First-principles data

Calculations on Ir3CuZn4 (Cmcm) with WC yield a computed band gap of 0.00 eV.

With DFT (r2SCAN), we obtain for Al9 Cu2 (P2_1/c, no. 14) a computed band gap of 0.00 eV.

With SCAN, we obtain for Bi1 F6 Mg1 (R-3m, no. 166) (8 GPa) a computed band gap of 0.00 eV.

Calculations on Ba4Hg2AsP3 (P1) (P1 order with 44% unlike pairs) with r²SCAN0 yield a computed band gap of 1.62 eV.

Calculations on N5 O2 Ta2 Y3 (I4/mmm, no. 139) (15 GPa) with DFT (PBEsol) yield a computed band gap of 0.22 eV.

Calculations on Bi2O2Se (bismuth oxyselenide) (I4/mmm, no. 139) (-1.6% [100] uniaxial strain) with revPBE0 yield a computed band gap of 1.83 eV.

With DFT (r2SCAN), we obtain for B4 Co1 Ni7 (Amm2, no. 38) (+2% uniaxial deformation along [001], cell otherwise fixed) a computed band gap of 0.00 eV.

Calculations on WMo2Se4Te2 (P-6m2) with DFT (PBEsol) yield a computed band gap of 0.57 eV.

With GW (G0W0 from r²SCAN), we obtain for X2-scandium oxyorthosilicate (-0.75% (001) biaxial strain) a computed band gap of 7.29 eV.

Calculations on Cd2 In1 O6 Ta1 (R3, no. 146) with hybrid DFT (HSE06) yield a computed band gap of 3.73 eV.

With SG4, we obtain for Ba3Sn5 (Cmcm) (+1% biaxial strain in the (001) plane) a computed band gap of 0.00 eV.

With rVV10, we obtain for CHCl3 (P63) (at 3 GPa) a computed band gap of 4.55 eV.

Calculations on triclinic CaGe2O5 with vdW-DF2 yield a computed band gap of 2.60 eV.

With r²SCAN+rVV10, we obtain for Bi1 Ga1 Se1 (R-3m, no. 166) a computed band gap of 0.00 eV.

With DFT (PBEsol), we obtain for Cr1 O4 Zn2 (C2/c, no. 15) a computed band gap of 0.51 eV.

With DFT (LDA), we obtain for C26H10N4 (P-1, no. 2) (4 GPa) a computed band gap of 0.30 eV.

With r²SCAN+D3(BJ), we obtain for Ga6Al2Se5S3 (P3m1) (+1.5% biaxial strain in the (0001) plane) a computed band gap of 1.22 eV.

As measured, unstrained MnGe (P213) has a band gap of 0 eV (a metal, no gap). Calculations on B20 manganese monogermanide (-2% (111) biaxial strain) with PBEsol+DMFT yield a computed band gap of 0.00 eV.

With DFT (r2SCAN), we obtain for Mn1 O4 Ti1 (P2_1/c, no. 14) (-1% (001) biaxial strain) a computed band gap of 1.09 eV.

With HSE06+D3, we obtain for NbF5 (niobium pentafluoride) (P4/n, no. 85) (1.5 GPa) a computed band gap of 7.13 eV.

With r²SCAN+SOC, we obtain for Al1 Y1 Zn1 (P6_3/mmc, no. 194) (in the YZnSn lattice) a computed band gap of 0.00 eV.

When In0.75Ga0.25P (P63mc) is measured, the band gap is 1.6 eV (nanostructure, 10 K, photoluminescence assigned to band-to-band emission). With DFT (r2SCAN), we obtain for Ga1 In3 P4 (R-3m, no. 166) a computed band gap of 0.00 eV.

Calculations on Pd4 Pt1 Zn5 (P4/mmm, no. 123) with hybrid DFT (HSE06) yield a computed band gap of 0.00 eV.

With BEEF-vdW, we obtain for Cd1 Sn5 Te6 (C2/m, no. 12) a computed band gap of 0.00 eV.

Calculations on Cd4 Pb1 S5 (R3m, no. 160) with vdW-DF2 yield a computed band gap of 1.12 eV.

Experimentally, unstrained CdSnAs2 (I-42d) has a band gap of 0.26 eV. Calculations on chalcopyrite cadmium tin arsenide (I-42d, no. 122) (+1.5% (001) biaxial strain) with DFT (PBEsol) yield a computed band gap of 0.00 eV.

Calculations on S7 Se1 Sn3 Ti1 (R3m, no. 160) (+2% uniaxial deformation along [0001], cell otherwise fixed) with MVS yield a computed band gap of 1.05 eV.

With hybrid DFT (HSE06), we obtain for Al4 Co1 Ir1 Rh1 (Amm2, no. 38) a computed band gap of 0.00 eV.

With HSE06+D3, we obtain for Bi2 O9 Si3 (P6_3/m, no. 176) a computed band gap of 5.17 eV.

With DFT (PBEsol), we obtain for La5 Nb2 O12 (C2/m, no. 12) a computed band gap of 0.00 eV.

With HISS, we obtain for Ag1 Cl6 K1 Mn1 (P312, no. 149) a computed band gap of 1.87 eV.

With PBEsol+DMFT, we obtain for C1 Fe6 Ge2 (P-62m, no. 189) a computed band gap of 0.00 eV.